Q: What does r²SCAN+D3(BJ) give for AlGa2SbO7 (space group No. 8)?
A: The calculated band gap is 2.52 eV.

Q: What does optB88-vdW give for La3As2Bi (space group No. 164)?
A: The formation energy is -1.44 eV per atom.

Task: estimate the DFT-LDA result for MoNiCu2 (space group No. 99).
Answer: formation energy 0.04 eV per atom

Task: estimate the MACE-MPA-0 (machine-learned potential) result for BaIn2PbO6 (space group No. 148).
Answer: elastic constant C44 16.12 GPa, Poisson's ratio (Hill average) 0.320, longitudinal speed of sound in a polycrystal 4.347 km/s, transverse speed of sound in a polycrystal 2.237 km/s and elastic Debye temperature 283.2 K

Task: estimate the r2SCAN meta-GGA result for In3GaN4 (space group No. 121) (+3% (001) biaxial strain) (remark: doubtful: the gap is so narrow that the bands may be crossed or inverted).
Answer: calculated smallest direct gap 0.105 eV

Q: What does GGA-PBEsol give for LaNi2As2 (space group I4/mmm) (remark: without LO-TO splitting)?
A: The highest zone-center phonon is 247 cm⁻¹.

As measured, AlAs (F-43m) at ambient pressure has a band gap of 2.16 eV (298 K).
Task: estimate the GW (G0W0 from PBE) result for zinc-blende AlAs (at p = 3 GPa).
Answer: calculated band gap 1.97 eV

Q: What does GGA-PBEsol give for Ca2NH (space group No. 164)?
A: The lowest optical phonon at the zone centre (negative if imaginary) is 181.3 cm⁻¹.

Measurements on CuBS2 (I-42d) find a = 5.044, c = 8.947 Å (powder X-ray diffraction).
Task: estimate the r2SCAN meta-GGA result for CuBS2 (space group No. 122).
Answer: density 4.092 g/cm³, mean distance to the nearest neighbour 2.026 Å, lattice constant a 4.988 Å, lattice constant c 9.034 Å and mean distance from B to its 4 nearest neighbours 1.948 Å

Task: estimate the PET-OMat-S (machine-learned potential) result for Ta2TiC3 (space group No. 129).
Answer: formation energy -0.75 eV per atom

Q: What does GGA-PBEsol give for SrHN (space group No. 107)?
A: The hole mass (harmonic mean over directions) is 0.793 m_e, the shear modulus (Hill average) is 24.84 GPa, the Young's modulus (Hill average) is 65.72 GPa, the elastic constant C11 is 132.5 GPa and the elastic constant C12 is 28.07 GPa.

Task: estimate the GGA-PBEsol result for Cs3RbAu4 (space group No. 221).
Answer: hole mass (harmonic mean over directions) 0.446 m_e, shear modulus (Hill average) 4.30 GPa, Young's modulus (Hill average) 11.33 GPa, elastic constant C11 26.01 GPa and elastic constant C12 2.50 GPa

Q: What does HSE06 hybrid DFT give for Ga3PAs2 (space group No. 156)?
A: The calculated band gap is 1.73 eV.

Q: What does r2SCAN meta-GGA give for B7NP6 (space group No. 119)?
A: The lowest optical phonon at the zone centre (negative if imaginary) is -93.60 cm⁻¹.

Task: estimate the SevenNet-l3i5 (machine-learned potential) result for Ga2TaBiO8 (space group No. 65).
Answer: formation energy -1.78 eV per atom

Q: What does PET-OMat-S (machine-learned potential) give for RhIr7 (space group Fm-3m) (remark: without LO-TO splitting)?
A: The highest zone-center phonon is 208 cm⁻¹.

Q: What does HSE06 hybrid DFT give for Cs2KH6N3 (space group No. 8)?
A: The calculated band gap is 3.18 eV.

Task: estimate the SCAN result for VIr2Zn (space group No. 123).
Answer: density of states within about 0.2 eV of the Fermi level 0.692 states/eV per atom and mean Fermi velocity 5.275 10⁵ m/s

Task: estimate the GGA-PBEsol result for PtRh2 (space group No. 139) (remark: without LO-TO splitting).
Answer: highest zone-center phonon 231 cm⁻¹

Q: What does r2SCAN meta-GGA give for Au2AgNiIn2 (space group P-4m2)?
A: The volume is 20.4 Å³ per atom.

Task: estimate the vdW-DF result for BaAu2BP (space group No. 107) (remark: doubtful: it relaxed to a cell whose proportions differ from the given one's by over 8%).
Answer: density of states within about 0.2 eV of the Fermi level 0.319 states/eV per atom

Q: What does GGA-PBEsol give for Fr4ZnAsP (space group R3m)?
A: The transverse speed of sound in a polycrystal is 1.067 km/s and the elastic Debye temperature is 100.4 K.

Experiment gives Ni3Sb (δ, Pmmn) a formation enthalpy of -75.3 kJ/mol, or -0.195 eV/atom.
Q: What does r2SCAN meta-GGA give for Ni3Sb (space group No. 194)?
A: The formation energy is -0.08 eV per atom.

Task: estimate the GGA-PBEsol result for Cu2GaBSe4 (space group No. 82).
Answer: bulk modulus 84 GPa